First-principles data

LDA run on VMnGaC [P-3m1] finished: volume = 10.9 Å³/atom
MACE-MPA-0 (machine-learned potential) run on Ag₃PrBi₂ [P-3m1] finished: volume = 25.0 Å³/atom
PBEsol run on CoIrGe2 [P21], +1.6% uniaxial strain along [001] finished: volume = 13.5 Å³/atom
PBEsol run on Mo₂P [I4/mcm] finished: volume = 13.8 Å³/atom
HSE06+D3(BJ) run on PbH₃BrClF [Pnma], under 2 GPa pressure finished: volume = 17.1 Å³/atom
PBEsol run on RbAlBiH [P3m1] finished: volume = 27.5 Å³/atom
GFN1-xTB (tight binding) run on bcc Sn, under 1.5 GPa pressure finished: volume = 19.5 Å³/atom [measured: Sn (I41/amd) at ambient pressure: volume 27.06 Å³/atom (298 K, diffraction)]
PET-OMAD-S (machine-learned potential) run on L10 VRh, under 9 GPa pressure finished: volume = 12.7 Å³/atom [measured: VRh (P4/mmm) at ambient pressure: volume 13.58 Å³/atom (diffraction)]
PBEsol run on Ta₃Mn₈Mg [P3m1] finished: volume = 12.6 Å³/atom
PET-OMat-S (machine-learned potential) run on TiNi₂Al [Fm-3m] finished: volume = 12.7 Å³/atom
MACE-MPA-0 (machine-learned potential) run on FeRu₃ [Pmm2] finished: volume = 13.3 Å³/atom
r2SCAN run on B8 MgTe, [1-100] axis strained uniaxially by +1% finished: volume = 26.4 Å³/atom [measured: unstrained MgTe (P63mc): volume 33.00 Å³/atom (diffraction)]